r2SCAN+D3 run on Ca2CuO3 [Immm] finished: elastic constant C33 = 288 GPa, elastic constant C44 = 114 GPa, elastic constant C66 = 46.6 GPa
HSE06 run on Tl2TeI6 [P21/c] finished: formation energy = -0.43 eV per atom
vdW-DF3-opt2 run on KPb2Cl5 [P21/c] (remark: it relaxed far from the starting structure) finished: volume = 27.0 Å³ per atom [lab value: volume 27.44 Å³/atom (diffraction)]
BLYP run on CaZn2 [Imma] finished: bulk modulus = 36 GPa
HSEsol run on HfGeO4 [I41/a] finished: elastic constant C33 = 372 GPa, elastic constant C44 = 91.2 GPa, elastic constant C66 = 117 GPa
r2SCAN run on Gd(NO3)(OH)2 [P21] finished: volume = 10.1 Å³ per atom [lab value: volume 10.11 Å³/atom (296 K, diffraction)]
PBE+D3 run on orthorhombic SrPbO3 finished: lattice constant a = 6.060 Å, lattice constant b = 8.394 Å, lattice constant c = 5.897 Å [lab value: a = 5.954 Å (powder, diffraction, on the paper's own axes)]
PBE+D3 run on galena (PbS) [Fm-3m] finished: electronic permittivity = 17.1 [lab value: electronic permittivity 17.2]
r2SCANh run on β-SeCl4 finished: formation energy = -0.41 eV per atom [lab value: formation enthalpy -183.3 kJ/mol (298 K)]
LDA run on Heusler Pd2HfGa finished: volume = 15.5 Å³ per atom
r2SCAN run on ZrSe3 [P21/m], structure from r2SCAN with the rVV10 vdW correction (remark: of the electrons alone, at long wavelengths) finished: refractive index = 3.05, birefringence = 0.822
PBE0 run on B6P [R-3m] finished: Debye temperature = 1406 K [lab value: Debye temperature 1160 K (boron carbide type, from elastic constants, sound velocities)]
HSE06+D3 run on 3R-CuCrO2 (remark: without LO-TO splitting) finished: highest zone-center phonon frequency = 735 cm⁻¹ [lab value: highest zone-centre phonon 702.7 cm⁻¹ (3-layer polytype, powder, Raman)]
r2SCAN run on Nowotny chimney-ladder Mn15Si26 finished: formation energy = -0.24 eV per atom
B3LYP run on Ba2BiInS5 [Cmc21] finished: calculated band gap = 2.65 eV [lab value: band gap 1.55 eV]
LAK run on Th2Se5 [Pbcn], geometry: r2SCAN finished: calculated band gap = 1.16 eV